We ran r2SCAN on AlN4Sc2Y (space group R3m) and found that its volume is 11.4 Å³/atom.

We ran r2SCAN on AgGa2SrZn (space group I-4m2) and found that its volume is 21.0 Å³/atom.

We ran r2SCAN+rVV10 on FeLa3Sn (space group P4mm) and found that its volume is 28.3 Å³/atom.

When Ba2Zn3Ag (space group R-3m) is calculated with N12, the volume is 25.1 Å³/atom.

We ran SevenNet-l3i5 (machine-learned potential) on CaSnO2S (space group P4mm) and found that its volume is 17.6 Å³/atom.

When N2STi2 (space group I4/mmm) is calculated with PBEsol, the volume is 16.4 Å³/atom.

When CN3NbTi3 (space group P4mm) is calculated with PBEsol, the volume is 9.8 Å³/atom.

When AsIn4N2P (space group I-4) is calculated with r2SCAN, the volume is 20.6 Å³/atom.

When WReS3Se (space group P3m1) is calculated with r2SCAN+D3(BJ), the volume is 18.3 Å³/atom.

When Cl3InK (space group R3) ((0001) in-plane biaxial strain of +1%) is calculated with PET-OMAD-S (machine-learned potential), the volume is 30.9 Å³/atom.

When C6MoNb2TaTi2 (space group C2) ((001) in-plane biaxial strain of -0.5%) is calculated with PBEsol, the volume is 10.4 Å³/atom.

We ran PET-OMAD-S (machine-learned potential) on GeSi7 (space group P-4m2) and found that its volume is 20.3 Å³/atom.

We ran SevenNet-0+D3(BJ) (machine-learned potential) on GaCl3 (space group P-1) and found that its volume is 30.0 Å³/atom. As measured, GaCl3 (C2/m) has a volume of 29.31 Å³/atom (diffraction).

When HLuO (space group R-3m) is calculated with r2SCAN, the volume is 11.7 Å³/atom.

When K2AuAs (space group Cmcm) is calculated with r2SCAN+rVV10, the volume is 28.6 Å³/atom.

When CoGeN2 (space group P6_3/mmc) is calculated with MACE-MPA-0 (machine-learned potential) (remark: doubtful: it relaxed to a cell whose proportions differ from the given one's by over 8%), the volume is 10.0 Å³/atom.

We ran HSE06 on Cu2S3Si (space group Imm2) and found that its volume is 17.8 Å³/atom.

When GaInS4Zn (space group I-4) is calculated with PET-OMAD-S (machine-learned potential), the volume is 21.8 Å³/atom.

We ran PBEsol on Mn3Si (space group Pm-3n) and found that its volume is 10.6 Å³/atom. Experimentally, Mn3Si (Fm-3m) has a volume of 11.67 Å³/atom (diffraction).

We ran r2SCAN on GeN8Si3Zn4 (space group P1) (P = 6 GPa) and found that its volume is 10.2 Å³/atom.

When AlCd (space group P-6m2) (superlattice with 3/3 periodicity) is calculated with HSE12s, the volume is 19.8 Å³/atom.

We ran MACE-MPA-0+D3(BJ) (machine-learned potential) on Cd3ZnO4 (space group P-43m) (+0.5% biaxial strain in the (110) plane) and found that its volume is 15.4 Å³/atom.

We ran PBEsol on CGe5Sn2 (space group Cmm2) and found that its volume is 22.3 Å³/atom.

When Ge2Ir2Sr (space group Fmmm) is calculated with MACE-MPA-0 (machine-learned potential), the volume is 19.7 Å³/atom.

We ran GFN1-xTB (tight binding) on O5SeTi6 (space group P-62m) ((10-10) in-plane biaxial strain of +1%) and found that its volume is 11.7 Å³/atom.

When SiTe2 (space group I-42d) is calculated with OFR2, the volume is 33.0 Å³/atom.

We ran PET-OMAD-S (machine-learned potential) on LiO2RbZn (space group P3m1) and found that its volume is 13.3 Å³/atom.

We ran r2SCAN on Sn2Ge4SiC (space group Fmm2) (+0.8% uniaxial strain along [001]) and found that its volume is 22.0 Å³/atom.

When Ru2Y2Zn (space group Immm) is calculated with PBEsol, the volume is 19.3 Å³/atom.

We ran PBEsol on CaPdBi2O6 (space group R3) and found that its volume is 13.8 Å³/atom.

When CaGe4Ir4Sr (space group Cmmm) is calculated with MS-PBEl, the volume is 18.4 Å³/atom.

We ran PBEsol on CdCuHgMgO4 (space group Cm) and found that its volume is 13.3 Å³/atom.